{"formula": "Na₂PdC₂", "sg": "P3̄m1", "xc": "BLYP", "average volume per atom [Å3/atom]": 19.2}
{"formula": "MoReSTe₃", "sg": "P3m1", "case": "at 2 GPa", "xc": "PBE+D3(BJ)", "average volume per atom [Å3/atom]": 20.8}
{"formula": "zinc-blende SiGe", "sg": "F-43m", "xc": "SCAN", "average volume per atom [Å3/atom]": 21.3}
{"formula": "LaScTa₂O₈", "sg": "Cm", "case": "-1.5% uniaxial strain along [001]", "xc": "SevenNet-0 (machine-learned potential)", "average volume per atom [Å3/atom]": 13.8}
{"formula": "Ta₂Nb₂V₂C₅N", "sg": "Pm", "xc": "PET-OMat-S (machine-learned potential)", "average volume per atom [Å3/atom]": 11.3}
{"formula": "TaTiNb₂Cu₄", "sg": "P4mm", "case": "at 8 GPa", "xc": "vdW-DF2", "average volume per atom [Å3/atom]": 15.2}
{"formula": "ordered Si₀.₅Sn₀.₅", "sg": "P3m1", "xc": "GFN1-xTB (tight binding)", "average volume per atom [Å3/atom]": 27.2}
{"formula": "potassium metaniobate", "sg": "R3̄", "xc": "SevenNet-l3i5 (machine-learned potential)", "average volume per atom [Å3/atom]": 15.9, "experiment": "KNbO3 (P4mm): volume 12.98 Å³/atom (diffraction)"}